Q: What does PBEsol give for Li2Au2SeS in C2/m (-0.5% biaxial strain in the (010) plane)?
A: The volume is 23.3 Å³ per atom.

Task: estimate the MACE-MPA-0 (machine-learned potential) result for tetragonal Sr3In2O6 in I4/mmm ((001) biaxial strain, ε = -0.75%).
Answer: volume 16.2 Å³ per atom

Task: estimate the PET-OMat-S (machine-learned potential) result for orthorhombic HfFePb in Pnma.
Answer: volume 19.3 Å³ per atom

Q: What does PET-OMat-S (machine-learned potential) give for hexagonal Fe3Sn in P63/mmc?
A: The volume is 13.9 Å³ per atom.
Experimentally, it has a volume of 13.98 Å³/atom (diffraction).

Q: What does HSE06 give for zircon LuVO4 ((001) biaxial strain, ε = -3%)?
A: The volume is 12.4 Å³ per atom.
Measurements on unstrained LuVO4 (I41/amd) find a volume of 12.80 Å³/atom (298 K, diffraction).

Q: What does r²SCAN give for Ca2BiTaO6 in Fm-3m?
A: The volume is 15.1 Å³ per atom.

Task: estimate the PBEsol+D4 result for triclinic ordered K0.25Rb0.75LiTe in P-1.
Answer: volume 30.1 Å³ per atom

Q: What does r²SCAN+rVV10 give for orthorhombic ordered MnCl0.5I2.5 in Amm2?
A: The volume is 33.1 Å³ per atom.

Task: estimate the PBEsol result for monoclinic Ba3Sr3Pb2SbGe3 in C2.
Answer: volume 33.4 Å³ per atom

Task: estimate the MACE-MPA-0 (machine-learned potential) result for tetragonal Mg5CuNi2O8 in P4/mmm.
Answer: volume 9.6 Å³ per atom

Task: estimate the r²SCAN+D3(BJ) result for triclinic C20H20F6O4PS12 in P-1 (uniaxial [010] strain of -0.75%).
Answer: volume 11.7 Å³ per atom
Experimentally, unstrained C20H20F6O4PS12 (P-1) has a volume of 12.20 Å³/atom (293 K, diffraction).

Task: estimate the PBEsol result for TiZrCN in R3m (-0.8% uniaxial strain along [1-100]).
Answer: volume 10.9 Å³ per atom

Q: What does PET-OMat-S (machine-learned potential) give for Mo3V in Cmcm?
A: The volume is 15.2 Å³ per atom.

Q: What does HSE06+D3 give for cubic Kr in Fm-3m (P = 8 GPa)?
A: The volume is 29.0 Å³ per atom.

Q: What does PBEsol give for UCoAl in P-62m (+2.25% biaxial strain in the (0001) plane)?
A: The volume is 16.3 Å³ per atom.

Task: estimate the PET-OMat-S (machine-learned potential) result for rhombohedral CsDyS2 in R-3m.
Answer: volume 29.4 Å³ per atom

Task: estimate the SevenNet-0 (machine-learned potential) result for rhombohedral LiAuH2 in R-3m.
Answer: volume 10.1 Å³ per atom

Q: What does HSE06+D3 give for monoclinic C9H6CrO3 in P21/m (P = 2 GPa)?
A: The volume is 9.9 Å³ per atom.
Experiment gives C9H6CrO3 (P21/m) at ambient pressure a volume of 11.10 Å³/atom (100 K, diffraction).

Task: estimate the MACE-MPA-0 (machine-learned potential) result for α-B in R-3m (uniaxial [11-20] strain of -1.6%).
Answer: volume 7.1 Å³ per atom
Experimentally, unstrained B (R-3m) has a volume of 7.32 Å³/atom (diffraction).

Task: estimate the r²SCAN result for hexagonal ScPt5 in P6/mmm.
Answer: volume 17.6 Å³ per atom

Q: What does rev-vdW-DF2 give for WSn2S6 in C2/m (-2% uniaxial strain along [010])?
A: The volume is 22.0 Å³ per atom.

Q: What does PBEsol give for Ir2PtNi in Cmcm?
A: The volume is 13.5 Å³ per atom.

Q: What does r²SCAN give for orthorhombic AgH2OCl in Pmma ((001) biaxial strain, ε = +2%)?
A: The volume is 14.0 Å³ per atom.

Task: estimate the PBEsol result for orthorhombic Ca2Co2CuO5 in Amm2 ((001) biaxial strain, ε = -1%) (remark: doubtful).
Answer: volume 11.2 Å³ per atom